formula & space group & case & method & remark & result & experimental value \\
\hline
LaCuOS & P4/nmm & +2% biaxial strain in the (001) plane, other dimensions held & HSE06 & - & theoretical lowest direct band-gap energy E_dir 2.913 eV & unstrained LaCuOS (P4/nmm): band gap 3.1 eV (298 K) \\
Ca2Cd3Si & R-3m & - & LDA & doubtful: it includes the strain energy of another functional's geometry & formation energy -0.28 eV/atom & - \\
ordered W0.5Mo0.5Se0.5S0.5Te & P3m1 & +1.5% biaxial strain in the (0001) plane & rev-vdW-DF2 & - & strain energy per atom 5.662 meV/atom; average in-plane stress (tensile positive) 2.766 GPa & - \\
LaScTe3 & P3m1 & - & MACE-MPA-0+D3(BJ) (machine-learned potential) & doubtful: it relaxed to a cell whose proportions differ from the given one's by over 8% & frequency of the lowest Γ-point optical mode (negative values denote imaginary frequencies) 36.02 cm^-1 & - \\
KInS2 & R-3m & - & PBEsol & - & electron effective mass 0.21 m_0 & - \\
1T-platinum diselenide & - & - & LDA & without LO-TO splitting & highest optical phonon frequency at Γ 218 cm^-1 & - \\
Bi2Te2S & R-3m & +1.2% biaxial strain in the (0001) plane & HSE06 & - & theoretical lowest direct band-gap energy E_dir 0.351 eV & unstrained Bi2Te2S (R-3m): band gap 0.22 eV (polycrystal, from the Seebeck coefficient against temperature) \\
In3GaSbP3 & R3m & -1.5% biaxial strain in the (0001) plane & HSE06 & - & theoretical lowest direct band-gap energy E_dir 0.832 eV & - \\
GaAlO3 & R-3 & +2.4% uniaxial strain along [0001] & GW (G0W0 from PBE) & - & theoretical E_gap 5.71 eV & GaAlO3 (alloy, R-3c): band gap 6.45 eV (film, XPS energy-loss onset) \\
Na3AgH4O4 & Cm & - & PBEsol & - & electron effective mass 0.41 m_0 & - \\
HfZr2TiO8 & Pmm2 & at 6 GPa & PBEsol & - & atomic volume 10.1 Å^3/atom & - \\
Y3Sc3InN7 & R3m & -1.5% biaxial strain in the (0001) plane & PET-OMat-S (machine-learned potential) & - & strain energy per atom 7.302 meV/atom; average in-plane stress (tensile positive) -6.134 GPa & - \\
GaB3N2P2 & Amm2 & - & PET-MAD-S 1.6 (machine-learned potential) & - & frequency of the lowest Γ-point optical mode (negative values denote imaginary frequencies) 168.5 cm^-1 & - \\
BAlAsSb & R3m & - & PBE & - & frequency of the lowest Γ-point optical mode (negative values denote imaginary frequencies) 78.14 cm^-1 & - \\
B5P3As2 & R3m & +3% biaxial strain in the (0001) plane, other dimensions held & GFN1-xTB (tight binding) & - & hole effective mass (harmonic mean over directions) 0.235 m_0; strain energy per atom 27.51 meV/atom; average in-plane stress (tensile positive) 10.99 GPa & - \\
PbSb2Te4 & R-3m & - & LDA (VWN) & doubtful: the gap is so narrow that the bands may be crossed or inverted & theoretical lowest direct band-gap energy E_dir 0.133 eV & - \\